DFT results

crystal & space group & system & theory & remark & result & expt. \\
\hline
tetragonal NbNiGe₂ & P4/nmm & ferromagnetic order & OFR2 & doubtful: it includes the strain energy of another functional's geometry & enthalpy of formation -0.38 eV/atom & - \\
CsRbLa2O4 & P-6m2 & - & LAK & - & median photon energy hν for optical transitions 8.864 eV & - \\
orthorhombic ordered Mg₀.₂₅Cd₀.₇₅Se₀.₇₅Te₀.₂₅ & Amm2 & lattice fixed to that of MgZn₃Se₃Te & BLYP & doubtful: a control may not isolate what it is meant to, or may not be quite as described & directional harmonic mean hole mass ⟨1/mh*⟩⁻¹ 0.264 mₑ & - \\
SrNbS3 & Pm-3m & - & LDA+SOC & - & average DOS within approximately ±0.2 eV of the Fermi level 0.279 states/eV per atom & - \\
orthorhombic KPbBr₃ (potassium lead tribromide) & Pnma & - & SCAN & - & CBM effective mass 0.66 mₑ & - \\
tetragonal NiPd₂ & I4/mmm & ferromagnetic order & rVV10 & - & average DOS within approximately ±0.4 eV of the Fermi level 1.464 states/eV per atom; spin polarization near EF -51.98 %; maximum site-projected spin moment 0.881 μB & - \\
BiNbO4 & I41/a & on the lattice of BiVO4 & HSE06 hybrid DFT & - & CBM effective mass 0.93 mₑ & - \\
orthorhombic CdP₂ (cadmium diphosphide) & Pna2₁ & (100)-plane biaxial strain: +2% & r2SCAN meta-GGA & - & computed lowest direct bandgap 1.661 eV & unstrained CdP2 (P43212): band gap = 2.02 eV (single crystal, 293 K) \\
ScMoFe & Imma & - & r2SCAN meta-GGA & - & computed band gap 0.00 eV & - \\
trigonal NiCo₂Nb₃Si₃ & P3m1 & +2% uniaxial deformation along [0001] & DFT (PBEsol) & - & atomic volume 15.0 Å³/atom & - \\
orthorhombic MoSnGe₂ & Pmc2₁ & - & mBEEF & - & average DOS within approximately ±0.2 eV of the Fermi level 0.223 states/eV per atom & - \\
hexagonal AlCoMg₂ & P6₃/mmc & - & HSE06 hybrid DFT & without LO-TO splitting & highest optical phonon frequency at Γ 352 cm⁻¹ & - \\
InGa3Al4N2As6 & Cm & - & SevenNet-0 (machine-learned potential) & - & enthalpy of formation -0.25 eV/atom & - \\
tetragonal Ga₂CuIr₂CrV₂ & P4̄m2 & - & MACE-MPA-0 (machine-learned potential) & - & single-crystal elastic constant C44 99.68 GPa; ν (Hill average) 0.364; aggregate compressional wave velocity VP 4.781 km/s; polycrystalline shear wave velocity 2.210 km/s; θD from the mean sound velocity 311.1 K & - \\
tetragonal NiFe₅Cr₂ & I4/mmm & - & MEAM (force field) & - & atomic volume 11.7 Å³/atom & - \\
tetragonal CuBaTeF & P4/nmm & - & r2SCAN+D3(BJ) & - & computed band gap 1.21 eV & band gap = 2.3 eV (298 K, bulk sample) \\
triclinic Zn₂Pd₃Cu₃Ba₈ & P1 & - & DFT-LDA & doubtful: it includes the strain energy of another functional's geometry & enthalpy of formation -0.16 eV/atom & - \\
trigonal Al₅InAs₄P₂ & P3m1 & P = 2 GPa & DFT (PBEsol) & - & atomic volume 22.3 Å³/atom & - \\
trigonal CrLiRb₂I₆ & P3̄m1 & (0001)-plane biaxial strain: -2.25% & AM05 & - & magnetic moment 0.30 μB/atom & - \\
trigonal NbWSeTe₃ & P3m1 & - & DFT-LDA & - & average DOS within approximately ±0.4 eV of the Fermi level 0.495 states/eV per atom & - \\
Y3SiN & Pm-3m & - & N12 & - & K0 111 GPa & - \\
Hf2ZrVMn2Si4 & Cm & +2.4% uniaxial strain along [010] & r2SCAN meta-GGA & - & maximum first-shell bond length around manganese 2.385 Å; average transverse strain -0.797 % & - \\
monoclinic Sr₂BaS₃ & C2/m & - & HSE06 hybrid DFT & - & computed band gap 3.31 eV & - \\
trigonal IrC₆N₆H₃ & P3̄1m & - & r2SCAN meta-GGA & doubtful & directional harmonic mean hole mass ⟨1/mh*⟩⁻¹ 2.561 mₑ & - \\
monoclinic Cu₇Rh₃ & Cm & - & DFT (PBEsol) & - & average DOS within approximately ±0.2 eV of the Fermi level 0.815 states/eV per atom & - \\
rhombohedral Co₂VSi₃ & R3m & - & SevenNet-0 (machine-learned potential) & - & lowest q = 0 optical phonon frequency ν_opt (minus sign if imaginary) 82.99 cm⁻¹ & - \\
triclinic C₅H₄N₂O₃Te₂ & P1̄ & - & DFT-LDA & - & computed lowest direct bandgap 1.848 eV & - \\
V11Co & Immm & - & MEAM (force field) & without LO-TO splitting & highest optical phonon frequency at Γ 249 cm⁻¹ & - \\
tetragonal Li₅PSe & P4/mmm & - & HSE12 & - & CBM effective mass 0.43 mₑ & - \\
rhombohedral Fe₃VTa₂ & R3̄m & - & r2SCAN meta-GGA & doubtful; without LO-TO splitting & highest optical phonon frequency at Γ 392 cm⁻¹ & - \\
monoclinic Mo₃Ta₄ & C2/m & (001)-plane biaxial strain: +1% & DFT (PBEsol) & - & average DOS within approximately ±0.2 eV of the Fermi level 0.692 states/eV per atom; E(ε) − E(0) 3.905 meV/atom; direction-averaged in-plane stress σip (positive for tension) 3.848 GPa & - \\
tetragonal ZnPb₂STe₂ & I4/mmm & lattice fixed to that of Pb₂CdSTe₂ & TASK & - & computed band gap 1.17 eV & - \\